Compound; Space group; Case; observed; Method; Volume [Å³/atom]
Sr2ZnN2; I4/mmm, no. 139; biaxial ε∥ = +1%, (100) plane; unstrained Sr2ZnN2 (I4/mmm): volume = 19.24 Å³/atom (diffraction); PET-OMAD-S+D3(BJ) (machine-learned potential); 18.1
Ta6WGe7; C2/m, no. 12; -; -; LDA; 17.0
LiBiHf2O6; P4/mmm, no. 123; -; -; GGA-PBE; 13.9
AgBiCrMoO8; I-4; -3% biaxial strain in the (110) plane; -; CHGNet 0.3.0 (machine-learned potential); 13.3
ordered In0.5Ga0.5N; P-4m2, no. 115; biaxial ε∥ = -0.5%, (001) plane; -; LDA; 13.1
ZrTaC2; P4/mmm, no. 123; -; -; GGA-PBE; 11.9
TiTaC2; P4/mmm; -; -; GGA-PBE; 10.8
bcc Au; -; -; Au (Fm-3m): volume = 16.88 Å³/atom (293 K, diffraction); r²SCAN; 17.6
ordered Mg0.5Zn0.5O; P3m1, no. 156; biaxial ε∥ = -1.2%, (0001) plane; -; GGA-PBEsol; 11.7
V6Pt7Ga8Al8; Fm-3m, no. 225; -; -; GGA-PBE; 15.6
InGa2As3; Cm, no. 8; -; -; GGA-PBE; 25.7
CoPtNi2Si4; Pm, no. 6; -; -; PET-OMat-S (machine-learned potential); 12.9
Mo2S2SeTe; P3m1, no. 156; biaxial ε∥ = +2.4%, (0001) plane; -; PET-OMat-S+D3(BJ) (machine-learned potential); 20.1
InAl3P2As2; Pmm2, no. 25; -; -; SevenNet-l3i5 (machine-learned potential); 23.5
Cr3SnO8; Pmmm, no. 47; -; -; PET-OMat-S (machine-learned potential); 10.7
SrSc2ZrO6; R32, no. 155; -; -; rigid-ion Morse (force field); 12.8
In4GaP2As3; R3m, no. 160; biaxial ε∥ = +1%, (11-20) plane; -; MACE-MPA-0 (machine-learned potential); 27.7
cubic LaMnO3; -; -; LaMnO3 (Pnma): volume = 12.24 Å³/atom (diffraction); MACE-MPA-0 (machine-learned potential); 12.3
ScMnNi2P2; Pmn2_1, no. 31; biaxial ε∥ = +3%, (001) plane; -; SevenNet-0 (machine-learned potential); 13.1
RuCo3Si8; C2/m, no. 12; at 10 gigapascals; -; GGA-PBE; 12.8
ordered SnS1.5Se0.5; P3m1, no. 156; at 0.5 gigapascals; -; PBE+D3(BJ); 22.9
Hf6Ni16Ge7; Fm-3m, no. 225; -; -; GGA-PBE; 13.4
PtCuAsS2; Cmc2_1, no. 36; -1.2% axial strain in the [010] direction; unstrained PtCuAsS2 (Cmc21): volume = 17.45 Å³/atom (diffraction); GGA-PBEsol; 17.1
In4Al4As7Sb; Pm, no. 6; biaxial ε∥ = -1%, (001) plane; -; GGA-PBE; 26.9